Computed values

cubic ZrBaO$_{3}$, at 1.5 GPa
functional: GW (G0W0@PBE)
calculated direct band gap: 4.787 eV
experiment: ZrBaO3 (cubic perovskite, Pm-3m) at ambient pressure: smallest direct gap = 4.86 eV (UV-visible transmittance)

Ru$_{2}$YP$_{2}$ (I4/mmm), +1% uniaxial strain along [001]
functional: r²SCAN
cell parameter a: 4.024 Å
c: 9.666 Å
crystallographic density D$_{x}$: 7.488 g/cm³
average distance from each atom to its closest neighbor: 2.490 Å
minimum distance from Ru to its nearest neighbors: 2.338 Å
distance from ruthenium to the furthest atom in its first coordination sphere: 2.338 Å